How well do first-principles methods describe SnHPO4 (P21/c)?

Volume: measured: 12.88 Å³/atom (diffraction) | calculated: r²SCAN+rVV10 12.55 Å³/atom
Density: measured: 4 g/cm³ | calculated: r²SCAN+rVV10 4.06 g/cm³